Crystal & Symmetry & System & Functional & Remark & Result & lab value \\
\hline
PdAsSe & P213 & (110) surface, 8.6 Å film & PBEsol & - & density of states within about 0.2 eV of the Fermi energy 0.437 states/eV per atom & - \\
B2 CaHg & - & - & MACE-MPA-0 (machine-learned potential) & - & mean atomic volume 27.5 Å³ per atom & - \\
rock-salt sodium fluoride(001) surface & - & t$_{film}$ = 11.4 Å & HSE06@PBE & - & theoretical VBM–CBM gap 7.79 eV & bulk NaF (Fm-3m): band gap 11.5 eV \\
ordered Mg$_{0.8}$Zn$_{0.2}$O(010) surface & Immm & t$_{film}$ = 8.4 Å & r2SCAN & - & E$_{vac}$ − E$_{CBM}$ 1.69 eV & - \\
boron monoarsenide & P6$_{3}$/mmc & two-dimensional structure, 2L & rVV10 & - & E$_{vac}$ − E$_{CBM}$ 4.67 eV & - \\
α-Ga2O3 & R-3c & (0001) surface, 6.7 Å film & PBE0@PBE & - & E$_{vac}$ − E$_{VBM}$ 8.90 eV & - \\
In2Ga3As5 & C2 & (100) surface, 18.5 Å film & PBE0@PBE & - & E$_{vac}$ − E$_{VBM}$ 5.41 eV & - \\
Y4Hf2TiSnO14 & C2/m & - & PBE & - & average electron effective mass 1.71 m₀ & - \\
magnesium germanium nitride(11-20) surface & P3m1 & t$_{film}$ = 6.4 Å & PBEsol & - & E$_{vac}$ − E$_{CBM}$ 3.97 eV & - \\
Zn2SnSiN4 & Pc & - & r2SCAN & - & mean atomic volume 11.8 Å³ per atom & - \\
Ti$_{2}$NbN$_{3}$ & I4/mmm & - & PET-OMat-S (machine-learned potential) & - & E$_{f}$ -1.48 eV atom⁻¹ & - \\
NiAs-type chromium monoantimonide(10-10) surface & P6$_{3}$/mmc & t$_{film}$ = 3.5 Å & r2SCAN & doubtful: a reported test of magnetic order or of stability may not show what is said of it & net magnetization 1.96 μB per atom & - \\
ordered InP$_{0.5}$As$_{0.5}$ & P3m1 & - & PBE & - & mean atomic volume 28.0 Å³ per atom & - \\
perovskite KMgF3 & Pm-3m & Hg substituting for K, 1 in 7 & PET-OMat-S (machine-learned potential) & - & substitution energy E$_{sub}$ 4.51 eV & - \\
Ag$_{3}$Au$_{3}$Sn$_{2}$ & P-6m2 & Sb replacing Sn (site 2 of 2), 1 of 6 replaced & PBEsol & doubtful & density of states within about 0.4 eV of the Fermi energy 0.275 states/eV per atom & - \\
Sc$_{2}$F$_{3}$Br$_{3}$ & - & Se replacing Br in a sheet, 1 of 12 replaced & HSE03 & doubtful & E$_{vac}$ − E$_{VBM}$ 6.42 eV & - \\